DFT results

## Ga3 In1 N3 Sb1 (P3m1), biaxial ε∥ = +1%, (0001) plane
rev-vdW-DF2 results
mean atomic volume: 16.2 Å^3/atom

## Ag1 Nb1 (Pm3̄m)
PET-OMAD-S (machine-learned potential) results
mean atomic volume: 17.4 Å^3/atom

## Ge1 Pt1 Zr1 (F4̄3m), 6 GPa
LDA results
mean atomic volume: 18.1 Å^3/atom
measured: Ge1 Pt1 Zr1 (Pnma) at ambient pressure: volume 16.91 Å³/atom (295 K, diffraction)

## N3 Sc2 V1 (P3̄m1), +3.6% uniaxial strain parallel to [112̄0]
PET-OMAD-S (machine-learned potential) results
mean atomic volume: 10.2 Å^3/atom

## vanadium dioxide(R), spins antiparallel between neighbouring (001) planes
PBE results
mean atomic volume: 9.9 Å^3/atom
measured: VO2 (P42/mnm): volume 9.77 Å³/atom (diffraction)

## Fe2 Mn1 Ni1 (P2/m)
MACE-MPA-0 (machine-learned potential) results
remark: not the ground state
mean atomic volume: 11.4 Å^3/atom

## Ga1 N8 Sc1 Y6 (C2/m)
PBEsol results
mean atomic volume: 13.3 Å^3/atom

## fcc platinum
SevenNet-0 (machine-learned potential) results
mean atomic volume: 15.8 Å^3/atom
measured: volume 15.08 Å³/atom (diffraction)

## titania-II (Pbcn), biaxial ε∥ = +1.5%, (010) plane
PET-MAD-S 1.6 (machine-learned potential) results
mean atomic volume: 10.4 Å^3/atom
measured: unstrained TiO2 (P42/mnm): volume 10.41 Å³/atom (diffraction)

## ordered Ge₀.₇₅Si₀.₂₅ (R3̄m), biaxial ε∥ = +1.5%, (0001) plane
GFN1-xTB (tight binding) results
mean atomic volume: 24.2 Å^3/atom

## Pb1 Se2 Sn1 (R3̄m), +1.2% uniaxial strain parallel to [112̄0]
r²SCAN results
mean atomic volume: 28.5 Å^3/atom

## rock-salt CrN (Fm-3m)
PBEsol results
remark: not the ground state; doubtful
mean atomic volume: 8.3 Å^3/atom
measured: volume 8.92 Å³/atom (diffraction)

## In1 Ni1 Pd2 (F4̄3m)
PET-OMAD-S (machine-learned potential) results
mean atomic volume: 14.7 Å^3/atom

## Cd1 Hg1 Se3 Zn1 (Imm2), -0.75% uniaxial strain parallel to [100]
PBE results
mean atomic volume: 28.1 Å^3/atom

## Fe4 Mn1 V1 (P6̄m2), biaxial ε∥ = +3%, (0001) plane
MACE-MPA-0 (machine-learned potential) results
mean atomic volume: 12.5 Å^3/atom

## ordered Si₀.₅Ge₀.₂₅Sn₀.₂₅ (P4̄m2), biaxial ε∥ = +0.75%, (001) plane
PBE results
mean atomic volume: 25.1 Å^3/atom